Within SevenNet-l3i5 (machine-learned potential), Al2B2AsP3 (space group Pm) is found to have a heat of formation of -0.29 eV per atom.
ordered Cd$_{0.75}$Zn$_{0.25}$Se (space group I$\bar{4}$2m) was studied in MACE-MPA-0 (machine-learned potential), where its heat of formation equals -0.65 eV per atom.
In experiments on WHgO4 (C2/c), the formation enthalpy is -1.62 eV/atom (298 K). WHgO$_{4}$ (space group I4$_{1}$/a) was studied in PBEsol, where its heat of formation equals -1.53 eV per atom.
Within MACE-MPA-0 (machine-learned potential), Zn$_{4}$Mg$_{3}$S$_{5}$Se$_{2}$ (space group R3m) is found to have a heat of formation of -0.99 eV per atom.
Within OFR2, Sc$_{4}$N$_{2}$O$_{3}$ (space group C2/m) (remark: doubtful: it includes the strain energy of another functional's geometry) is found to have a heat of formation of -2.79 eV per atom.
Ti2VAu (space group Ama2) was studied in vdW-DF-cx (remark: doubtful: it includes the strain energy of another functional's geometry), where its heat of formation equals -0.31 eV per atom.
Within SevenNet-0 (machine-learned potential), Co$_{5}$NbTi$_{4}$ (space group P4/mmm) is found to have a heat of formation of -0.36 eV per atom.
Within OFR2, KRhO2 (space group P-3m1) is found to have a heat of formation of -1.15 eV per atom.
Within r2SCAN-L, IrPdSrGe$_{2}$ (space group I$\bar{4}$m2) is found to have a heat of formation of -0.63 eV per atom.
Cs2LiAlH6 (space group P-3m1) was studied in PET-MAD-S 1.6 (machine-learned potential), where its heat of formation equals -0.35 eV per atom.
NbBiO$_{4}$ (space group P2/c) was studied in MACE-MPA-0 (machine-learned potential), where its heat of formation equals -2.24 eV per atom.
TiVC (space group I41md) was studied in LDA (remark: doubtful: it includes the strain energy of another functional's geometry), where its heat of formation equals -0.57 eV per atom.
Within r²SCAN, Zr2PdSi2 (space group Immm) is found to have a heat of formation of -0.98 eV per atom.
Within r2SCAN+D3(BJ), ordered HfSi$_{0.5}$Ge$_{0.5}$O$_{4}$ (space group I$\bar{4}$m2) is found to have a heat of formation of -3.16 eV per atom.
Within HSE06, TiW2C2 (space group Immm) is found to have a heat of formation of -0.36 eV per atom.
Within LDA, BS (space group P$\bar{3}$m1) is found to have a heat of formation of -0.52 eV per atom.
Within WC, Ba$_{4}$As (space group Pm$\bar{3}$m) is found to have a heat of formation of -0.35 eV per atom.
In experiments on VB2 (P6/mmm), the formation enthalpy is -212.1 kJ/mol (298 K, solute-solvent drop calorimetry). Within r2SCAN-L, VB2 (space group R-3m) is found to have a heat of formation of -0.34 eV per atom.
ordered La$_{2}$Al$_{2}$Se$_{0.5}$S$_{0.5}$ (space group C2/m) was studied in SevenNet-l3i5 (machine-learned potential), where its heat of formation equals -1.12 eV per atom.
Within r²SCAN, Rh2PtInB (space group P4/mmm) is found to have a heat of formation of -0.44 eV per atom.
Within LDA, MnCs$_{2}$I$_{5}$Br (space group I4mm) (remark: doubtful: it includes the strain energy of another functional's geometry) is found to have a heat of formation of -1.21 eV per atom.
CsRb2AgF4 (space group Imm2) was studied in vdW-DF3-opt2, where its heat of formation equals -2.36 eV per atom.
Ti$_{3}$GeO$_{8}$ (space group C2/m) was studied in LDA (remark: doubtful: it includes the strain energy of another functional's geometry), where its heat of formation equals -3.09 eV per atom.
ordered Cd$_{3}$BeSe$_{2.5}$Te$_{1.5}$ (space group P3m1) was studied in SCAN (remark: doubtful: it includes the strain energy of another functional's geometry), where its heat of formation equals -0.55 eV per atom.